Calculated properties

Formula; Symmetry; Case; measured; Functional; Remark; Result
ordered In0.5Ga0.5S; -; atomically thin sheet, +3% uniaxial strain in its plane, at right angles to a shortest lattice vector; -; PBE+D3(BJ); doubtful; E_vac − E_CBM 4.37 eV
WTiO4; Cmmm; -1.5% biaxial strain in the (100) plane; -; DFT (PBEsol); -; "cell parameter a 6.659 Å; b-axis length 6.748 Å; lattice parameter c 2.792 Å; calculated density 7.827 g/cm^3; average nearest-neighbor distance ⟨d_NN⟩ 1.950 Å; longest O bond length in the first coordination shell 1.994 Å"
GaAlO3; Cm; -; -; WC; -; harmonic average of the effective mass of holes over crystal directions 3.378 m_0
HgAsSe2; R-3m; -; -; PET-OMat-S (machine-learned potential); without LO-TO splitting; highest Γ-point phonon frequency 180 cm-1
MoV3O8; Cm; at 6 GPa; -; DFT (PBE); -; volume 11.4 Å³/atom
HfTiVN3; I4mm; +1% biaxial strain in the (001) plane, other dimensions held; -; DFT (PBEsol); -; "N(E) within ~0.2 eV of E_F 0.538 states/eV per atom; E(ε) − E(0) 4.498 meV per atom; ⟨σ_∥⟩ (tension positive) 7.355 GPa"
Zr2VPd3Si3; Amm2; -; -; DFT (PBE); -; volume 15.8 Å³/atom
ordered Y3Sc0.5Ga0.5N4; C2/m; -; -; DFT (PBE); -; calculated minimum vertical band gap 0.681 eV
perovskite KMgF3; Pm-3m; -; -; DFT-LDA; -; calculated bandgap energy 7.37 eV
ordered Mg0.25Cd0.25Zn0.5O; P3m1; -; -; DFT (PBEsol); -; formation energy from the elements -1.77 eV per atom
NaYIr5Au5; Cmm2; -; -; PET-MAD-S 1.6 (machine-learned potential); -; volume 18.7 Å³/atom
Fe3Co2Ni3; P-4m2; -; -; DFT (PBEsol); -; total magnetic moment per atom 1.58 Bohr magnetons per atom
hexagonal WO3; P6/mmm; +2% uniaxial strain along [1-100]; unstrained WO3 (P21/c): electron mass 0.9 m_e (298 K, approximate value); RPBE; -; m_e* 0.25 m_0
TiSiO4; Cmmm; +1.6% biaxial strain in the (001) plane, other dimensions held; -; DFT (PBE); -; lowest zone-center optical phonon frequency (negative if imaginary) -103.9 cm-1
ordered In0.5Ga0.25Al0.25As; Cm; -; -; DFT (PBE); -; "cell parameter a 13.96 Å; b-axis length 4.211 Å; lattice parameter c 7.309 Å; calculated density 4.914 g/cm^3; average nearest-neighbor distance ⟨d_NN⟩ 2.533 Å; ∠(a, c) of the conventional cell 99.92 degrees"
ordered WGe0.25Si1.75; Amm2; at 4 GPa; -; DFT (PBEsol); -; volume 13.3 Å³/atom
Cd3Hg3Se2Te4; P3m1; -; -; DFT (PBE); -; volume 34.4 Å³/atom
ordered Ba0.5Sr0.5ZrO3; Cmmm; -; -; DFT-LDA; doubtful: it includes the strain energy of another functional's geometry; relative total energy (Amm2 phase taken as zero) -4.23 meV per atom
ScInN2; P4/mmm; -; -; DFT (PBEsol); -; formation energy from the elements -0.94 eV per atom
BaCaZr2O6; Fm-3m; -; -; vdW-DF-cx; -; m_e* 0.49 m_0
La3ReO8; Cmcm; +1.12% shear strain between [010] and [100]; -; DFT (PBEsol); -; "average nearest-neighbor distance ⟨d_NN⟩ 2.074 Å; shortest bond length from Re to its first coordination sphere 1.840 Å; longest Re bond length in the first coordination shell 1.951 Å"
In3Ga2AlN6; Cm; -; -; SevenNet-0 (machine-learned potential); -; volume 13.6 Å³/atom
GdNi2Ga3; Cmcm; -; -; PBE+U; -; maximum spin magnetic moment on a single atom 6.960 μ_B
Pb2SSe; P4/mmm; +2.4% biaxial strain in the (110) plane; -; PET-OMat-S (machine-learned potential); -; "E(ε) − E(0) 12.07 meV per atom; ⟨σ_∥⟩ (tension positive) 2.597 GPa"
BaTiO3; C222_1; +1% uniaxial strain along [001]; BaTiO3 (P4mm): electron mass 6.5 m_e (n-type); DFT (PBE); -; m_e* 0.88 m_0
Cd6ZnSeTe6; Cm; -; -; r2SCAN meta-GGA; -; volume 33.3 Å³/atom
NbWReS6; -; atomically thin sheet, +1.2% biaxial strain in its plane; -; DFT (PBE); -; VBM depth below vacuum 5.65 eV
SnReTe4; P2/m; -; -; r2SCAN meta-GGA; -; volume 29.1 Å³/atom
hcp Sc; P63/mmc; at 6 GPa; Sc (P63/mmc) at ambient pressure: volume 24.81 Å³/atom (diffraction); DFT (PBEsol); -; volume 21.6 Å³/atom
TaWMo2Se8; Pmm2; +2% biaxial strain in the (010) plane; -; DFT (PBE); doubtful; N(E) within ~0.4 eV of E_F 0.260 states/eV per atom
α-LiAlO2; R-3m; +2% biaxial strain in the (0001) plane, other dimensions held; -; SevenNet-0 (machine-learned potential); -; "E(ε) − E(0) 8.496 meV per atom; ⟨σ_∥⟩ (tension positive) 7.816 GPa"
ordered CdSe0.5Te0.5; F-43m; -; -; PET-MAD-S 1.6+D3(BJ) (machine-learned potential); -; energy relative to the R3m ordering 0.270 meV per atom